(11-20)-oriented BaGeSi3O9 surface (P-6c2), a half-occupied layer of Si2O6 termination above Si, from the bulk band edges / HSE06 / ionization energy: 9.36 eV
(0001)-oriented TiSrSi3O9 surface (P-6c2), a half-occupied layer of SrTi termination above 3 O, from the bulk band edges / HSE06 / ionization energy: 4.84 eV
(210)-oriented cubic SnSrO3 surface (Pm-3m), a half-occupied layer of SrO termination above SnO2, from the bulk band edges / r2SCAN / ionization energy: 5.08 eV; vs measured: SnSrO3 (Pnma): ionisation energy = 7.923 eV (film, 11 nm, in situ UPS)
defect chalcopyrite ZnGa2Se4 (I-4), (102) surface, ending in Se over ZnGa2Se3, from the bulk band edges / r2SCAN / ionization energy: 6.30 eV
(110)-oriented Ag2SiS3 surface (Cmc2_1), 2 S termination above Si, from the bulk band edges / r2SCAN / ionization energy: 5.90 eV
(111)-oriented Cu2LuO4 surface (C2/c), O termination above LuO, from the bulk band edges / HSE06 / ionization energy: 6.45 eV
rhombohedral B4C (R-3m), (10-11) surface, ending in half a plane of B over B and 2 B, from the bulk band edges / HSE06 / ionization energy: 6.46 eV
(001)-oriented CH3NH3AsO2·H2O surface (P2_1), H termination above 2 H (out of 3 H) and C, from the bulk band edges / r2SCAN+rVV10 / ionization energy: 4.56 eV
(0001)-oriented ScAgP2S6 surface (P-31c), 3 S termination above P, from the bulk band edges / r2SCAN+rVV10 / ionization energy: 6.35 eV
(001)-oriented Ca2SbF surface (Cmce), a half-occupied layer of Ca termination above F, from the bulk band edges / r2SCAN+rVV10 / ionization energy: 1.96 eV
(001)-oriented SnRhS surface (P2_1/c), Sn termination above RhS, from the bulk band edges / HSE06 / ionization energy: 4.81 eV
(210)-oriented Mg4CN4 surface (Pnma), Mg termination above 2 N, from the bulk band edges / HSE06 / ionization energy: 4.66 eV